{"formula": "In3P2Sb", "sg": "#44", "xc": "PBEsol+D3(BJ)", "volume [Å³/atom]": 27.8}
{"formula": "Li2Si", "sg": "#166", "xc": "PBEsol", "volume [Å³/atom]": 16.6}
{"formula": "MoNbSe8W2", "sg": "#25", "xc": "r2SCAN+D3(BJ)", "volume [Å³/atom]": 20.8}
{"formula": "GeSi", "sg": "#187", "xc": "PET-MAD-S 1.6 (machine-learned potential)", "volume [Å³/atom]": 21.4}
{"formula": "SiSn3", "sg": "#115", "xc": "MACE-MPA-0 (machine-learned potential)", "volume [Å³/atom]": 31.1}
{"formula": "rock-salt stannous telluride", "xc": "r2SCAN", "volume [Å³/atom]": 32.3, "expt.": "volume 31.11 Å³/atom (diffraction)"}
{"formula": "B2Co2La", "sg": "#139", "xc": "MACE-MPA-0 (machine-learned potential)", "volume [Å³/atom]": 13.1}
{"formula": "alpha-lithium aluminium oxide", "sg": "#166", "xc": "PBE", "volume [Å³/atom]": 8.3, "expt.": "LiAlO2 (P41212): volume 10.52 Å³/atom (diffraction)"}
{"formula": "C14 YOs2", "sg": "P63/mmc", "xc": "MACE-MPA-0 (machine-learned potential)", "volume [Å³/atom]": 18.2}
{"formula": "Ag2BrI", "sg": "#129", "xc": "PET-OMat-S (machine-learned potential)", "volume [Å³/atom]": 27.1}
{"formula": "lithium hexafluoroplatinate(IV) (Li2PtF6)", "sg": "#136", "xc": "PET-MAD-S 1.6 (machine-learned potential)", "volume [Å³/atom]": 10.9, "expt.": "volume 10.93 Å³/atom (150 K, diffraction)"}
{"formula": "Al4Co", "sg": "#2", "xc": "EAM (force field)", "volume [Å³/atom]": 15.4}
{"formula": "L10 NiFe", "sg": "P4/mmm", "xc": "PBEsol", "volume [Å³/atom]": 10.8, "expt.": "volume 11.49 Å³/atom (diffraction)"}
{"formula": "GeSn", "sg": "#216", "xc": "PBEsol", "volume [Å³/atom]": 28.6}
{"formula": "AlAs4In3", "sg": "#6", "xc": "PET-OMat-S (machine-learned potential)", "volume [Å³/atom]": 28.0}
{"formula": "GeN4Si2", "sg": "#11", "xc": "PET-MAD-S 1.6 (machine-learned potential)", "volume [Å³/atom]": 11.0}